Cs₂CdIBr₃ (P4/nmm, tetragonal) by r2SCAN+rVV10 => density 4.46 g/cm³, energy above competing phases 3 meV/atom, cohesive energy 2.84 eV/atom
HoIr (Pm-3m) by PBE (remark: 4f moments left out) => net moment 0.00 μB/atom
t-HfO₂ by PBE0 => volume 11.1 Å³/atom; vs experiment: HfO2 (P21/c): volume = 11.53 Å³/atom (diffraction)
K₂AgPdCl₆ (P4/mnc, tetragonal) by HSEsol => density 3.44 g/cm³, energy above competing phases 39 meV/atom
CeGd₂As₃ (P3̄m1, trigonal) by r2SCAN => density 7.15 g/cm³, energy above competing phases 1 meV/atom, cohesive energy 5.18 eV/atom, states at Fermi level 0.47 per eV per atom
Cs2BiInI6 (I4/m) by r2SCAN => net moment 0.00 μB/atom
Ra₂BN₂H (Cmcm, orthorhombic) by r2SCANh => net moment 0.00 μB/atom
SrSiS₃ (P2₁2₁2₁, orthorhombic) by r2SCAN+rVV10 => net moment 0.00 μB/atom
Ag₃Fe₅O₉ (Cm, monoclinic) by r2SCAN => largest atomic moment 3.86 μB, magnetisation 0.28 T, lead of parallel spins over the best other order -147 meV per magnetic atom
rock-salt AgBr (Fm-3m) by r2SCAN+rVV10 => calculated least direct gap 3.26 eV; vs experiment: AgBr (phase not stated): smallest direct gap = 4.44 eV (4.2 K, exciton peak plus binding energy, optical absorption)
SmPt₂B (P6₂22, hexagonal) by PBE => volume 17.0 Å³/atom
TiMoNi2B2 (P21/m) by r2SCAN => volume 10.2 Å³/atom
TaPdSi (Pnma, orthorhombic) by r2SCAN => net moment 0.00 μB/atom
Y5RhSi4 (P21/m) by r2SCAN => density 5.02 g/cm³, energy above competing phases 61 meV/atom, cohesive energy 5.33 eV/atom, states at Fermi level 0.43 per eV per atom
beta-NaFeO2-type LiInSe₂ by r2SCAN => density 4.39 g/cm³, energy above competing phases -82 meV/atom, cohesive energy 3.31 eV/atom; vs experiment: density = 4.47 g/cm³ (orthorhombic)
Na3As-type Na₃P by r2SCAN => volume 23.1 Å³/atom; vs experiment: volume = 23.32 Å³/atom (165 K, diffraction)
Rb₃CrMn₂P₃ (Cmme, orthorhombic) by r2SCAN => net moment 0.00 μB/atom
cubic YHO (F4̄3m, cubic) by r2SCAN => density 4.79 g/cm³, energy above competing phases -33 meV/atom, cohesive energy 5.60 eV/atom
Mn₂Cl₅ (C2/m, monoclinic) by r2SCAN+rVV10 => energy of formation -1.50 eV/atom
Lu₂SI₂ (R3̄m, rhombohedral) by r2SCAN+rVV10 => volume 27.8 Å³/atom
IrSi₃As₃ (Cm, monoclinic) by r2SCAN => energy of formation -0.35 eV/atom
Rb3BiBr6 (P21/c) by PBE => volume 42.5 Å³/atom
KVMoO₆ (P1̄, triclinic) by r2SCAN+rVV10 => volume 14.3 Å³/atom
WCl4 (P-1) by a test of r2SCAN+U+rVV10's magnetic order (no splitting calculated) => mean altermagnetic splitting in HSE06 0.000 eV
Fe2OF4 (P2/m), transition: Néel by PBE+U fit to orders => Curie-Weiss temperature by the fit to orders -1113 K, magnon bandwidth by the fit to orders 106 meV, magnon speed by the fit to orders 29.5 km/s
Ra2VWO6 (Fm-3m) by r2SCAN+U => largest atomic moment 2.16 μB, magnetisation 0.00 T, lead of parallel spins over the best other order -42 meV per magnetic atom
CrPSe₃ (C2/m, monoclinic) by r2SCAN => energy of formation -0.41 eV/atom
Li₂MnIn (F4̄3m, cubic) by r2SCAN => net moment 1.00 μB/atom
PbHgO₂ (R3̄m, rhombohedral) by r2SCAN+rVV10 => volume 20.3 Å³/atom
BeZn₂As₂ (P4̄m2, tetragonal) by r2SCAN => density 5.45 g/cm³, energy above competing phases 89 meV/atom, cohesive energy 2.61 eV/atom, states at Fermi level 0.04 per eV per atom
LiTa₂WAu₂ (C2/m, monoclinic) by r2SCAN => density 15.77 g/cm³, energy above competing phases 109 meV/atom, cohesive energy 5.54 eV/atom, states at Fermi level 0.60 per eV per atom
TiP (P6₃/mmc, hexagonal) by r2SCAN => bulk modulus 146 GPa